First-principles data

formula & symmetry & case & functional & remark & result & experiment \\
\hline
Cu4Cl3Br & P3m1 & +1.2% uniaxial strain along [1-100] & DFT (PBEsol) & - & cell length a 3.797 Å; length of lattice vector c 12.49 Å; calculated density 4.732 g/cm^3; mean nearest-neighbour (NN) spacing 2.296 Å; min. Cu–1NN distance 2.248 Å; d$_{max}$ from Cu to its first coordination shell 2.416 Å & - \\
monoclinic La$_2$LuO$_6$Y & P2$_1$/c, monoclinic & biaxially strained by +2% in the (001) plane & DFT (PBE) & - & cell length a 5.979 Å; b 6.180 Å; length of lattice vector c 10.26 Å; calculated density 6.883 g/cm^3; mean nearest-neighbour (NN) spacing 2.267 Å; min. O–1NN distance 2.219 Å & - \\
orthorhombic Ru$_3$Si$_3$VZr$_2$ & Amm2, orthorhombic & - & DFT (PBEsol) & - & cell length a 3.631 Å; b 11.11 Å; length of lattice vector c 6.621 Å; calculated density 7.722 g/cm^3; mean nearest-neighbour (NN) spacing 2.505 Å; min. Si–1NN distance 2.377 Å & - \\
monoclinic CdMg$_2$O$_6$Zn$_3$ & Cm, monoclinic & -0.75% uniaxial deformation along [001] & r2SCAN meta-GGA & - & cell length a 12.04 Å; b 3.311 Å; length of lattice vector c 7.731 Å; calculated density 5.037 g/cm^3; mean nearest-neighbour (NN) spacing 1.982 Å; min. Cd–1NN distance 2.155 Å & - \\
monoclinic Al$_3$As$_5$Ga$_3$Sb & Cm, monoclinic & - & r2SCAN meta-GGA & - & cell length a 21.14 Å; b 4.072 Å; length of lattice vector c 7.046 Å; calculated density 4.567 g/cm^3; mean nearest-neighbour (NN) spacing 2.468 Å; angle between the a and c axes of the conventional cell 109.5 degrees & - \\
AuBiH4 & Cmmm & at 2 GPa & rev-vdW-DF2 & - & cell length a 6.566 Å; b 7.272 Å; length of lattice vector c 3.151 Å; calculated density 9.052 g/cm^3; mean nearest-neighbour (NN) spacing 1.865 Å; min. Au–1NN distance 1.720 Å & - \\
tetragonal NbO$_6$ScSr$_2$ & P4/mmm, tetragonal & - & DFT (PBE) & - & cell length a 4.075 Å; length of lattice vector c 8.204 Å; calculated density 4.986 g/cm^3; mean nearest-neighbour (NN) spacing 2.148 Å & - \\
HfReS2Te2 & Imm2 & - & DFT (PBE) & - & cell length a 6.893 Å; b 8.157 Å; length of lattice vector c 10.70 Å; calculated density 7.554 g/cm^3; mean nearest-neighbour (NN) spacing 2.547 Å; min. Hf–1NN distance 2.438 Å & - \\
trigonal Co$_2$Mo$_2$NiSi$_4$ & P3m1, trigonal & - & DFT (PBEsol) & - & cell length a 3.746 Å; length of lattice vector c 9.959 Å; calculated density 6.596 g/cm^3; mean nearest-neighbour (NN) spacing 2.314 Å; min. Si–1NN distance 2.277 Å; d$_{max}$ from Si to its first coordination shell 2.791 Å & - \\
NbS2Cl2 & C2/m & - & PBE+D3(BJ) & - & cell length a 6.209 Å; b 11.07 Å; length of lattice vector c 6.598 Å; calculated density 3.573 g/cm^3; mean nearest-neighbour (NN) spacing 2.324 Å; angle between the a and c axes of the conventional cell 110.9 degrees & a = 6.278, b = 11.091, c = 6.693 Å (crystal structure determination, on the paper's own axes), density = 3.45 g/cm³ (monoclinic, X-ray density) \\
orthorhombic copper(II) oxide & Cmce, orthorhombic & - & r2SCAN+rVV10 & - & cell length a 3.905 Å; b 5.207 Å; length of lattice vector c 7.836 Å; calculated density 6.633 g/cm^3; mean nearest-neighbour (NN) spacing 1.962 Å; min. O–1NN distance 1.962 Å & CuO (tenorite, C2/c): density = 6.509 g/cm³ (X-ray) \\
hexagonal CdPbSSe & P$\bar{6}$m2, hexagonal & at a pressure of 1.5 GPa & PBE+D3(BJ) & - & cell length a 4.703 Å; length of lattice vector c 12.73 Å; calculated density 5.865 g/cm^3; mean nearest-neighbour (NN) spacing 2.653 Å; min. S–1NN distance 2.584 Å; d$_{max}$ from S to its first coordination shell 2.717 Å & - \\
Hf3SSe5 & P3m1 & at 2 GPa & PBE+D3(BJ) & - & cell length a 3.658 Å; length of lattice vector c 17.57 Å; calculated density 7.848 g/cm^3; mean nearest-neighbour (NN) spacing 2.623 Å; min. Se–1NN distance 2.648 Å; d$_{max}$ from Se to its first coordination shell 2.662 Å & - \\
trigonal Sb$_2$SrZn$_2$ & P$\bar{3}$m1, trigonal & at a pressure of 8 GPa & DFT (PBEsol) & - & cell length a 4.309 Å; length of lattice vector c 7.218 Å; calculated density 6.609 g/cm^3; mean nearest-neighbour (NN) spacing 2.702 Å; min. Zn–1NN distance 2.594 Å; d$_{max}$ from Zn to its first coordination shell 2.674 Å & Sb2SrZn2 (P-3m1) at ambient pressure: a = 4.5, c = 7.716 Å (diffraction) \\
monoclinic O$_2$SnZn & Pm, monoclinic & - & PBE+D3(BJ) & - & cell length a 4.600 Å; b 3.295 Å; length of lattice vector c 5.254 Å; calculated density 4.924 g/cm^3; mean nearest-neighbour (NN) spacing 1.963 Å; angle between the a and c axes of the conventional cell 113.8 degrees & - \\
orthorhombic Ba$_3$O$_9$SnTi$_2$ & Pmm2, orthorhombic & +1.5% uniaxial deformation along [010] & DFT (PBEsol) & - & cell length a 4.007 Å; b 12.19 Å; length of lattice vector c 4.064 Å; calculated density 6.445 g/cm^3; mean nearest-neighbour (NN) spacing 2.118 Å; min. Sn–1NN distance 2.003 Å & - \\
orthorhombic CoFe$_2$ & Fmmm, orthorhombic & biaxially strained by -1% in the (001) plane & DFT (PBE) & - & cell length a 2.811 Å; b 4.000 Å; length of lattice vector c 12.15 Å; calculated density 8.297 g/cm^3; mean nearest-neighbour (NN) spacing 2.444 Å; min. Fe–1NN distance 2.444 Å & - \\
PbSnZr2O6 & P4/mmm & - & DFT (PBEsol) & - & cell length a 4.135 Å; length of lattice vector c 8.270 Å; calculated density 7.097 g/cm^3; mean nearest-neighbour (NN) spacing 2.237 Å & - \\
MgSn3O4 & I4mm & - & rev-vdW-DF2 & - & cell length a 5.451 Å; length of lattice vector c 9.441 Å; calculated density 5.262 g/cm^3; mean nearest-neighbour (NN) spacing 2.091 Å & - \\
Mg3FeTe4 & P-4m2 & +3.6% biaxial strain in the (110) plane & DFT-LDA & - & cell length a 4.381 Å; length of lattice vector c 12.85 Å; calculated density 4.320 g/cm^3; mean nearest-neighbour (NN) spacing 2.688 Å; min. Te–1NN distance 2.551 Å; d$_{max}$ from Te to its first coordination shell 2.790 Å & - \\
orthorhombic Ir$_3$O$_8$Ta & Cmmm, orthorhombic & - & DFT (PBE) & - & cell length a 6.519 Å; b 6.628 Å; length of lattice vector c 6.290 Å; calculated density 10.82 g/cm^3; mean nearest-neighbour (NN) spacing 1.999 Å; min. Ir–1NN distance 1.989 Å & - \\
tetragonal Fe$_3$Ni$_2$ & P4/mmm, tetragonal & biaxially strained by +2.4% in the (001) plane & DFT (PBE) & - & cell length a 2.556 Å; length of lattice vector c 17.82 Å; calculated density 8.124 g/cm^3; mean nearest-neighbour (NN) spacing 2.520 Å; min. Ni–1NN distance 2.510 Å; d$_{max}$ from Ni to its first coordination shell 2.556 Å & - \\
orthorhombic O$_8$Ti$_3$W & Cmmm, orthorhombic & - & DFT (PBEsol) & - & cell length a 6.540 Å; b 6.656 Å; length of lattice vector c 5.857 Å; calculated density 5.932 g/cm^3; mean nearest-neighbour (NN) spacing 1.949 Å & - \\
BaCaMn2O6 & P4/mmm & +1.5% biaxial strain in the (001) plane & DFT (PBE) & not the ground state & cell length a 5.562 Å; length of lattice vector c 3.795 Å; calculated density 5.421 g/cm^3; mean nearest-neighbour (NN) spacing 2.091 Å; min. Ba–1NN distance 2.781 Å; d$_{max}$ from Ba to its first coordination shell 2.798 Å & - \\
tetragonal AuBr$_6$Cs$_2$P & P4/mmm, tetragonal & - & r2SCAN meta-GGA & - & cell length a 5.281 Å; length of lattice vector c 11.44 Å; calculated density 5.065 g/cm^3; mean nearest-neighbour (NN) spacing 2.840 Å & - \\
orthorhombic As$_4$CdZn & F222, orthorhombic & - & DFT (PBE) & - & cell length a 4.600 Å; b 10.94 Å; length of lattice vector c 11.50 Å; calculated density 5.480 g/cm^3; mean nearest-neighbour (NN) spacing 2.530 Å & - \\
TaMoZr2Si4 & Pmmm & at 2.5 GPa & DFT (PBEsol) & - & cell length a 3.641 Å; b 4.593 Å; length of lattice vector c 7.558 Å; calculated density 7.512 g/cm^3; mean nearest-neighbour (NN) spacing 2.592 Å; average nearest-neighbor distance at the 4-coordinate Mo site 2.552 Å & - \\
ZrTi3O8 & Immm & +2% biaxial strain in the (001) plane & r2SCAN meta-GGA & - & cell length a 6.206 Å; b 6.700 Å; length of lattice vector c 6.591 Å; calculated density 4.397 g/cm^3; mean nearest-neighbour (NN) spacing 1.987 Å; min. Zr–1NN distance 2.069 Å & - \\
tetragonal Co$_2$Ga$_2$Hf & I4/mmm, tetragonal & - & DFT (PBEsol) & - & cell length a 3.837 Å; length of lattice vector c 9.660 Å; calculated density 10.18 g/cm^3; mean nearest-neighbour (NN) spacing 2.417 Å & - \\
orthorhombic Mo$_2$NbTi & Imm2, orthorhombic & biaxially strained by +1.6% in the (001) plane & DFT (PBEsol) & - & cell length a 3.207 Å; b 4.493 Å; length of lattice vector c 8.936 Å; calculated density 8.581 g/cm^3; mean nearest-neighbour (NN) spacing 2.699 Å; min. Ti–1NN distance 2.762 Å & - \\
monoclinic Co$_3$O$_6$Pd$_2$Pt & C2/m, monoclinic & biaxially strained by +1.5% in the (010) plane & DFT (PBEsol) & - & cell length a 12.06 Å; b 2.772 Å; length of lattice vector c 8.908 Å; calculated density 9.184 g/cm^3; mean nearest-neighbour (NN) spacing 1.920 Å; min. Co–1NN distance 1.886 Å & - \\
Nb2TiVSi4 & Pmm2 & +1.2% uniaxial strain along [100] & DFT (PBEsol) & - & cell length a 3.309 Å; b 7.735 Å; length of lattice vector c 4.584 Å; calculated density 5.619 g/cm^3; mean nearest-neighbour (NN) spacing 2.552 Å; min. V–1NN distance 2.508 Å & - \\